Calculated properties

Q: What does PET-OMAD-S (machine-learned potential) give for a (11-20) slab of C2SiW [R3m, #160] (6.2 Å film)?
A: The surface formation energy is 2.26 J m-2.

Q: What does PBEsol give for ZrFe6Ge6 [P6/mmm]?
A: The average volume per atom is 13.1 Å3/atom.
In the lab, it shows a volume of 13.59 Å³/atom (diffraction).

Task: estimate the PBE result for a (010) slab of BeS2TeZn2 [Imm2, #44] (5.9 Å film).
Answer: E_vac − E_CBM 3.97 eV

Q: What does PBEsol give for C3GeSi3Sn [P3m1, #156] (under -1.5% of biaxial strain in the (0001) plane (on the ordered crystal's own axes))?
A: The cell length a is 3.302 Å and the c is 11.49 Å.

Task: estimate the PBE result for a (11-20) slab of CdO2Zn [R3m, #160] (6.9 Å film).
Answer: E_vac − E_VBM 5.74 eV

Task: estimate the LDA result for a nitrogen atom occupying an oxygen lattice site in rosiaite-type CaO6Sb2 (16.7% N).
Answer: calculated E_LUMO − E_HOMO 0.607 eV

Q: What does r²SCAN give for the (110) surface of TiMoN [I41md] (7.4 Å film)?
A: The surface formation energy is 2.88 J m-2.

Task: estimate the PBEsol result for a niobium atom occupying a titanium lattice site in NiSi2Ti [Pmmm, #47] (1 in 8).
Answer: density of states within about 0.4 eV of the Fermi energy 0.502 states/eV per atom

Q: What does HSE06@PBE give for a (110) film of GaSb (about 13 Å thick, with As for the outermost Sb)?
A: The calculated bandgap energy is 0.81 eV.

Task: estimate the LDA result for FeNiSi4 [R-3m, #166].
Answer: elastic constant C33 320.6 GPa, elastic constant C44 67.77 GPa, ν_VRH 0.330, longitudinal wave velocity of the polycrystalline aggregate 7.575 km s⁻¹, shear sound speed (polycrystalline) 3.817 km s⁻¹ and Debye temperature (elastic) 550.3 K

Task: estimate the SevenNet-l3i5 (machine-learned potential) result for Cs3CuS [P6_3/mmc, #194].
Answer: formation enthalpy -0.23 eV per atom

Task: estimate the PBE result for CoPt3Si4 [P2_1/m, #11].
Answer: average volume per atom 14.4 Å3/atom

Q: What does PBEsol give for GeSiSn2 [Cm, #8] (remark: without LO-TO splitting)?
A: The highest phonon wavenumber at q = 0 (without LO–TO splitting) is 250 cm^-1.

Task: estimate the PBE result for Al2GaB3N3P3 [P31m].
Answer: calculated density 3.425 g/cm3, average nearest-neighbor distance 1.780 Å, cell length a 5.515 Å, c 5.357 Å, mean separation ⟨d⟩ between aluminum and its 3 closest neighbors 1.910 Å and mean separation ⟨d⟩ between gallium and its 3 closest neighbors 2.000 Å

Task: estimate the revTPSS result for Pb5S4Se [C2/m, #12] (remark: doubtful: it includes the strain energy of another functional's geometry).
Answer: formation enthalpy -0.56 eV per atom

Q: What does PBEsol give for the (100) surface of Ga3Al2AsSb4 [Imm2] (4.3 Å film)?
A: The surface formation energy is 0.51 J m-2.